{"formula": "cubic perovskite BaZrO3", "xc": "r²SCAN", "modulus of rigidity [GPa]": 101, "elastic modulus [GPa]": 250, "observed": "shear modulus = 97.2 GPa (polycrystal, 96% dense, 298 K), Young's modulus = 243 GPa"}
{"formula": "Y2W3O12", "sg": "P-1", "case": "temperature: 300", "xc": "Boltzmann equation in PET-MAD, on a structure that the potential relaxed and DFT didn't", "MLIP-BTE fraction of phonon thermal conductivity arising from intermode tunneling at 300 K [%]": 34.70, "4-phonon scattering normalised by total scattering for heat-transporting modes at 300 K (phonon Boltzmann equation, MLFF) [%]": 7.2, "Λ at κ_cum/κL = 0.5 (MLP-based phonon BTE, 300 K) [nm]": 7.6, "phonon thermal conductivity along a at 300 K from the BTE with MLIP force constants [W/mK]": 1.46, "lattice thermal conductivity κb at 300 K from BTE calculations with an ML potential [W/mK]": 1.57, "c-axis lattice thermal conductivity at 300 K from the Boltzmann transport equation with a machine-learned potential [W/mK]": 1.35}
{"formula": "AgCuHgZnI6", "sg": "C2", "xc": "r2SCAN+rVV10", "calculated density [g/cc]": 5.77, "E_hull (compound itself excluded from the hull) [meV/atom]": 23, "cohesive energy [eV/atom]": 2.22}
{"formula": "Sr2HfO4", "sg": "Pbca", "case": "temperature: 300", "xc": "r²SCAN", "c-axis lattice thermal conductivity at 300 K from the Boltzmann transport equation with r2SCAN [W/mK]": 1.61}
{"formula": "Re7Mn2Cu", "sg": "P-6m2", "xc": "r²SCAN", "largest local moment [Bohr magnetons]": 3.70, "μ0M [T]": 0.00, "magnitude of the spin polarization at the Fermi level [%]": 0.00, "FM stabilisation energy against the most favourable competing order [meV per magnetic atom]": -131}
{"formula": "LaInN2", "sg": "R-3m", "xc": "r²SCAN", "modulus of rigidity [GPa]": 47, "elastic modulus [GPa]": 128}
{"formula": "AgHg2GaS4", "sg": "Pmn21", "xc": "r²SCAN", "bulk modulus [GPa]": 61}
{"formula": "Cu3Ta7O19(010)", "sg": "P21/m", "xc": "r2SCAN+U", "surface formation energy [J/m²]": 1.25}
{"formula": "Rb5Li4Mg6H7F14", "sg": "Cmmm", "xc": "r2SCAN+rVV10", "calculated smallest direct band-gap energy Eg,dir [eV]": 6.37}
{"formula": "Nb2CS2", "sg": "R-3m", "xc": "r²SCAN", "modulus of rigidity [GPa]": 36, "elastic modulus [GPa]": 89}
{"formula": "Tl6Ti2O6S", "sg": "P21/m", "xc": "G0W0@r2SCAN (with r2SCAN's spin-orbit coupling added)", "calculated spin-orbit-corrected G0W0 minimum direct gap [eV]": 2.47, "calculated difference between the direct and fundamental band gaps (G0W0+SOC) [eV]": 0.37}
{"formula": "Y8Rh7", "sg": "Pm-3m", "xc": "r²SCAN", "ΔHf [eV/atom]": -0.81}
{"formula": "YSiHBrF3", "sg": "Pm", "case": "(001) surface", "xc": "r²SCAN", "surface formation energy [J/m²]": 0.05}
{"formula": "Ti2Nb3Al", "sg": "P-3m1", "xc": "r²SCAN", "ΔHf [eV/atom]": -0.15}
{"formula": "Te5S(201)", "sg": "C2", "xc": "r²SCAN", "surface formation energy [J/m²]": 0.14}
{"formula": "WO3", "sg": "P21/c", "xc": "HSEsol", "calculated band gap [eV]": 3.13, "observed": "WO3 (phase not stated): band gap = 2.7 eV (indirect, approximate)"}
{"formula": "CsTi4Ge4Te4", "sg": "Cmmm", "case": "spin-orbit: if heavy", "xc": "the Boltzmann equation for a metal (on r2SCAN's electron-phonon coupling, with PBEsol's spin-orbit correction)", "phonon contribution to the electrical resistivity at 300 K at the r2SCAN level, with any spin-orbit coupling (SOC) correction included [μΩ cm]": 29.08, "ρel-ph (T = 300 K, lowest-resistivity direction) [μΩ cm]": 19.43, "ratio of the resistivity along the least conductive direction to that along the most conductive": 105.30, "electron mean free path λ at 300 K (r2SCAN, with any SOC correction) [nm]": 10.9, "r2SCAN Drude scattering time τ of electrons at 300 K, including any SOC correction [fs]": 25.0, "r2SCAN square-wire resistivity ρ (w = 8 nm, T = 300 K, any SOC correction included) [μΩ cm]": 30.7}
{"formula": "CuMnO3", "sg": "P-1", "xc": "r2SCAN+U", "volume per atom [Å^3/atom]": 9.7}
{"formula": "CaDyTaWN4", "sg": "Pmma", "xc": "r²SCAN", "ΔHf [eV/atom]": -1.36}
{"formula": "Mg3Rh3In", "sg": "R-3m", "xc": "r²SCAN", "current spin polarization P (majority minus minority) [%]": 0.00, "lowest plasma frequency ωp along any direction [eV]": 3.93, "intraband plasma frequency maximised over crystal directions [eV]": 4.29, "ρλ [10⁻¹⁶ Ω m²]": 18.7, "resistivity times electron mean free path along the axis where the product is smallest [10⁻¹⁶ Ω m²]": 17.9, "highest ρλ among the transport axes [10⁻¹⁶ Ω m²]": 20.4}
{"formula": "CoAl5Te3O18", "sg": "P42nm", "case": "(103) surface, no spin", "xc": "r²SCAN", "surface formation energy [J/m²]": 1.58}
{"formula": "Y4Bi3Te3", "sg": "P4mm", "xc": "r2SCAN+rVV10", "modulus of rigidity [GPa]": 32, "elastic modulus [GPa]": 79}
{"formula": "LiTaW3N6", "sg": "P6322", "xc": "r²SCAN", "calculated band gap [eV]": 0.32}
{"formula": "Hf2Ir", "sg": "Fd-3m", "xc": "r2SCAN, from the optical spectrum", "plasma frequency of the conduction electrons [eV]": 1.91}
{"formula": "CaGe3Se4", "sg": "P1", "xc": "B3LYP", "remark": "without LO-TO splitting", "highest optical phonon frequency at Γ [cm⁻¹]": 199}
{"formula": "AgScSe2", "sg": "R-3m", "case": "(10-14) surface", "xc": "r²SCAN", "surface formation energy [J/m²]": 0.28}
{"formula": "KNa2AgAu2Se3", "sg": "C2/m", "xc": "r2SCANh, of the electrons alone, at long wavelengths", "Δn": 0.541, "index of refraction": 2.118}
{"formula": "Cu2Al2TeSe3", "sg": "C2", "xc": "HSE06", "remark": "without LO-TO splitting", "highest optical phonon frequency at Γ [cm⁻¹]": 363}
{"formula": "ScS", "sg": "P63/mmc", "xc": "anisotropic Eliashberg theory in r2SCAN", "Tc (anisotropic Eliashberg, r2SCAN, any SOC correction included) [K]": 0.0}
{"formula": "LiZn2GeO4", "sg": "I-42m", "xc": "isotropic Eliashberg theory in PBEsol", "isotropic Migdal–Eliashberg critical temperature [K]": 8.9}
{"formula": "Mg2CdZnTe4", "sg": "Cm", "case": "bands: hse06, direction: fastest, kelvin: 300, field: 100, length: 50", "xc": "ensemble Monte Carlo (on r2SCAN's valleys corrected by HSE06)", "average electron velocity over the first 50 nm at 100 kV/cm [10⁷ cm/s]": 3.26, "MC-simulated electron mobility μn along the applied field [cm² V⁻¹ s⁻¹]": 840}
{"formula": "CuGaGe2N4", "sg": "I-4", "xc": "r2SCAN+rVV10", "volume per atom [Å^3/atom]": 11.0}